First-principles data

Cu3Au-type SnPd3, -0.75% biaxial strain in the (111) plane
functional: HSE06 hybrid DFT
calculated band gap: 0.0 eV

Pb2CuO4 [I4/mmm]
functional: WC
calculated band gap: 0.0 eV

tetragonal lithium indium oxide
functional: HSE06@PBE
calculated band gap: 3.3 eV
observed: optical gap 4.0 eV (from a Tauc plot, at an unstated temperature, by diffuse reflectance, on a powder)

chalcopyrite copper gallium sulfide [I-42d], +1.5% biaxial strain in the (001) plane, other dimensions held
functional: evGW0@PBEsol
calculated band gap: 1.7 eV
observed: unstrained CuGaS2 (I-42d): band gap 2.46 eV (single crystal, 110 K, direct, A transition, E parallel c, stoichiometric yellow crystal, reflection)

In2GaAsSb2 [P3m1], +0.75% biaxial strain in the (0001) plane
functional: HSEsol
calculated band gap: 0.0 eV

orthorhombic AgLaSi2 [Cmcm]
functional: DFT-LDA
calculated band gap: 0.0 eV

trigonal GeSi7 [P3m1], -1.5% biaxial strain in the (10-10) plane
functional: r2SCANh
calculated band gap: 0.8 eV

GeSi2N4 [Fd-3m], at 7.5 GPa
functional: mBEEF
calculated band gap: 3.9 eV

tetragonal Zn2TiZrSi4 [P4mm], on the lattice of ZrTiCu2Si4
functional: HSE06 hybrid DFT
calculated band gap: 0.0 eV

rhombohedral InZrSeS [R3m]
functional: vdW-DF
calculated band gap: 0.0 eV

rhombohedral InZn2Mg4 [R-3m], on the lattice of Mg4Au2In
functional: HSEsol
calculated band gap: 0.0 eV

hexagonal Ga2TeSe [P-6m2], +2.4% uniaxial strain along [11-20]
functional: DD-r2SCANH+SOC
calculated band gap: 0.9 eV
observed: GaTe0.5Se0.5 (alloy, monoclinic, C2/m): band gap 1.8 eV (nanostructure, photoluminescence)

tetragonal titanium disulfide [P42/mnm]
functional: HISS
remark: doubtful
calculated band gap: 0.7 eV
observed: TiS2 (C6, P-3m1): optical gap 0.7 eV (298 K, Ti1+xS2, x near 0)

monoclinic TaNb2 [C2/m], +0.5% uniaxial strain along [100]
functional: HSE06 hybrid DFT
calculated band gap: 0.0 eV

tetragonal strontium orthogermanate [I4/mmm]
functional: RS-DDH
calculated band gap: 5.3 eV

monoclinic antimony(V) oxide [C2/c]
functional: r2SCAN0
calculated band gap: 3.8 eV
observed: Sb2O5 (phase not stated): band gap 3.0 eV (anodic passive film on the metal)

zincblende cadmium sulphide, +1.5% uniaxial strain along [111]
functional: QSGW
calculated band gap: 2.6 eV
observed: unstrained CdS (sphalerite, F-43m): band gap 2.42 eV (298 K)

CdAs2 [I4122], -1% biaxial strain in the (001) plane
functional: WC
remark: doubtful: the gap is so narrow that the bands may be crossed or inverted
calculated band gap: 0.1 eV
observed: unstrained CdAs2 (I4122): band gap 1.0 eV (298 K)

Zr4W [I4/m]
functional: HSE06 hybrid DFT
calculated band gap: 0.0 eV

cubic tin diselenide [Fd-3m]
functional: HISS+SOC
calculated band gap: 1.1 eV
observed: SnSe2 (P-3m1): band gap 1.02 eV

hexagonal CuSrSi [P-6m2], on the lattice of SrGaSi
functional: WC
calculated band gap: 0.0 eV

Mo4PdSi5 [P4/mmm]
functional: HSE06 hybrid DFT
calculated band gap: 0.0 eV

monoclinic Al2GaInN4 [C2/m], at 2.5 GPa
functional: GW (G0W0 from HSE06)
calculated band gap: 3.8 eV

cubic Rh2TaMg [Fm-3m]
functional: DFT-LDA
calculated band gap: 0.0 eV